First-principles data

With rVV10, we obtain for monoclinic C₆H₄BrNO₃ in P2₁/c (at 2 gigapascals) a theoretical E_gap of 1.2 eV. With PBEsol, we obtain for trigonal Nb₂CN in P3̄m1 (biaxial ε_∥ = -0.75%, (101̄0) plane) a volume per atom of 11 Å3/atom. With SevenNet-0 (machine-learned potential), we obtain for Mg4Be3S6Se in R3m an elastic stiffness c44 of 17.49 GPa, a ν (Hill average) of 0.339, an isotropic aggregate V_P of 6.201 km/s, a polycrystalline transverse sound velocity of 3.063 km/s and a Debye temperature derived from elastic moduli of 379.5 K. With PET-MAD-S 1.6 (machine-learned potential), we obtain for rhombohedral Al₃Ra₂BaSi₃H₃ in R3 a ΔH_f of -0.4 eV atom⁻¹. With PBEsol, we obtain for cubic InAgTi₆ in Pm3̄ (at 1.5 gigapascals) (remark: doubtful: the average over energy may be far from the value at the Fermi level itself, and can even change the other way) a DOS near E_F (about ±0.2 eV) of 1.023 states/eV per atom. Calculations on monoclinic Cu₃SbTe₄ in C2/m with PBEsol yield a volume per atom of 23 Å3/atom. Calculations on tetragonal Sn₄V in I4̄2m (+2% strain applied along the [100] axis) with PBEsol yield a magnetic moment of 0.0 Bohr magnetons per atom. With rev-vdW-DF2, we obtain for CF4 in Cmc21 a volume per atom of 13 Å3/atom. In the lab, CF4 (C2/c) shows a volume of 13.28 Å³/atom (diffraction). With OFR2, we obtain for cubic Ru₂MnSb in Fm3̄m a magnetic moment of 1.0 Bohr magnetons per atom. Calculations on monoclinic HfSi₃S₈ in C2/m with PBEsol yield a volume per atom of 18 Å3/atom. With PBEsol, we obtain for Tl2SeCl4Br2 in I4/mmm (-3% biaxial strain in the (001) plane) an effective mass of electrons of 0.43 mₑ. Calculations on Pt2CuAl4 in C2/m with HSEsol yield a volume per atom of 14 Å3/atom. With r2SCAN+SOC, we obtain for tetragonal Au₂MoNb₂ in I4/mmm a volume per atom of 17 Å3/atom. Calculations on AgAlO2 in I-42d with PBEsol yield a ΔH_f of -1.9 eV atom⁻¹. With MACE-MPA-0 (machine-learned potential), we obtain for orthorhombic Ni₅Li in Cmmm a B_0 of 144 GPa. With r²SCAN, we obtain for Ti2W3Ni in C2 (at 4 GPa) a volume per atom of 15 Å3/atom. Calculations on tetragonal ordered Cd₀.₈Hg₀.₂O in I4/m with PBEsol yield a volume per atom of 13 Å3/atom. Calculations on trigonal Co₂PbF₆ in P3̄1m with WC yield a magnetic moment of 0.7 Bohr magnetons per atom. With HSE06+D3(BJ), we obtain for orthorhombic TiSe₃ (titanium triselenide) in Cmcm ((010) in-plane biaxial strain of +2.4%, no out-of-plane cell relaxation) a theoretical lowest direct bandgap of 0.723 eV. With LDA, we obtain for WCo2Al in Fm-3m a magnetic moment of 0.4 Bohr magnetons per atom. Calculations on tetragonal AuNiPd₆ in P4/mmm (magnetic ordering: ferromagnetic) with r²SCAN yield a theoretical E_gap of 0.0 eV. Calculations on orthorhombic SmBaGe₂ in Cmcm with PET-OMat-S (machine-learned potential) (remark: without LO-TO splitting) yield a highest phonon wavenumber at q = 0 (without LO–TO splitting) of 184 cm-1. Calculations on tetragonal ZnCd₂MgS₄ in P4̄2m (fixed MgCd₂ZnSe₄ cell) with HSE06 yield a theoretical E_gap of 2.4 eV. With PBEsol, we obtain for orthorhombic Al₂AgNi₆ in Fmmm a ρ of 8.155 g/cc, an average nearest-neighbor distance of 2.426 Å, a lattice constant a of 3.740 Å, a cell length b of 9.983 Å, a lattice parameter c of 11.21 Å and a Ni-site bond distance averaged over the first neighbor shell of 2.581 Å.